DFT results

At the HISS level, CoNi3 (R-3m, no. 166) (+1.6% (0001) biaxial strain) (remark: doubtful: it relaxed to a cell whose proportions differ from the given one's by over 8%) shows a magnetization M of 1.20 μ_B/atom. As measured, unstrained CoNi3 (alloy, Fm-3m) has a saturation moment per atom of 0.9625 μB (magnetic induction).